Computed values

Task: estimate the r2SCAN+D3(BJ)-ATM+SOC result for tetragonal AuAg4Zn4 (space group I4/mmm).
Answer: theoretical E_g 0.00 eV

Q: What does DFT (PBEsol) give for a 2D sheet of Ge2SeTe (+3% uniaxial strain along a shortest lattice vector)?
A: The directional harmonic mean hole mass ⟨1/m_h*⟩⁻¹ is 0.101 m0, the strain-induced change in total energy is 4.646 meV per atom and the σ_2D (uniaxial, tensile positive) is 1.190 N/m.

Q: What does HSE06+BSE give for triclinic C4H6N4O3S2 (space group P-1) (at 2 GPa)?
A: The E_B of the lowest-lying direct exciton is 1.643 eV, the excitation energy of the lowest-lying bright excitonic state is 3.533 eV and the refractive index n at 589 nm with electron-hole interaction is 1.935.

In the lab, unstrained ZnO (P63mc) shows a volume of 11.80 Å³/atom (diffraction).
Task: estimate the rigid-ion Morse (force field) result for rock-salt ZnO (space group Fm-3m) (-1.5% uniaxial strain along [111]).
Answer: volume 9.0 Å3/atom

Task: estimate the DFT (PBEsol) result for InGa3Al2N6 (space group C222).
Answer: volume 11.7 Å3/atom

Task: estimate the DFT (PBEsol) result for tetragonal TaRuCo2 (space group P4/mmm).
Answer: volume 12.5 Å3/atom

Task: estimate the MACE-MPA-0 (machine-learned potential) result for tetragonal Al5Pt4Mn (space group P4/mmm).
Answer: G_H 60.48 GPa, modulus of elasticity (Hill average) 162.8 GPa, second-order elastic constant C11 267.4 GPa, second-order elastic constant C12 127.6 GPa, second-order elastic constant C13 150.2 GPa and second-order elastic constant C33 200.0 GPa

Task: estimate the DFT (PBEsol) result for trigonal CaYLi2Pb2 (space group P-3m1) (remark: without LO-TO splitting).
Answer: top zone-centre optical mode 380 cm-1

Q: What does hybrid DFT (HSE06) give for tetragonal SrEu4Ag5 (space group P4/mmm) (on the lattice of SrCa4Ag5)?
A: The net spin moment is 3.03 μ_B/atom.

Task: estimate the DFT (PBEsol) result for rhombohedral YAl2CNO (space group R-3m).
Answer: theoretical E_g 0.26 eV

Q: What does SevenNet-0 (machine-learned potential) give for tetragonal Pt2Ni2Ru3Rh (space group I4mm)?
A: The frequency of the lowest Γ-point optical mode (negative values denote imaginary frequencies) is -88.74 cm-1.

Q: What does SevenNet-l3i5 (machine-learned potential) give for tetragonal TaW3Co8 (space group P-4m2)?
A: The enthalpy of formation is -0.17 eV/atom.

In experiments on C20H14N4 (P-1) at ambient pressure, the volume is 10.10 Å³/atom (150 K, diffraction).
Q: What does r2SCAN+D3(BJ) give for triclinic C20H14N4 (space group P-1) (at 3 GPa)?
A: The volume is 8.3 Å3/atom.

Q: What does hybrid DFT (HSE06) give for FeIr4In3 (space group P4/mmm)?
A: The near-Fermi-level density of states (DOS, window half-width ≈ 0.2 eV) is 0.280 states/eV per atom, the spin polarisation near the Fermi level is -29.75 % and the largest local magnetic moment (spin contribution) is 3.764 μB.

Q: What does DFT (r2SCAN) give for orthorhombic Co2AgCu (space group Pmma)?
A: The calculated density is 9.467 g cm⁻³ and the nearest-neighbor distance averaged over all atoms is 2.502 Å.

Task: estimate the DFT (PBEsol) result for orthorhombic Zr3TiSe8 (space group Immm).
Answer: enthalpy of formation -1.13 eV/atom